crystal  space group  system  theory  volume per atom [A^3/atom]  experimental value
AuSn2Sb  R-3m  +3% biaxial strain in the (0001) plane  AM05  25.4  -
Cd₂HfO₄  C2/m  -  HSE  14.1  -
Ru₂Al₂Ge  P3̄m1  -  r²SCAN  15.4  -
Mg3BN3  P4/mmm  at 5 GPa  DFT-LDA  10.0  Mg3BN3 (P63/mmc) at ambient pressure: volume 12.46 Å³/atom (diffraction)
BaCdOPo  P63mc  +1.5% biaxial strain in the (10-10) plane  r²SCAN  30.2  -
Cu₃BiS₄  I4̄2m  -  PET-MAD-S 1.6 (machine-learned potential)  20.2  -
CrN  P-6m2  -  GGA-PBEsol  7.8  CrN (Fm-3m): volume 8.92 Å³/atom (diffraction)
Mg₂Cd₄S₃Se₃  P3m1  -  r²SCAN  26.2  -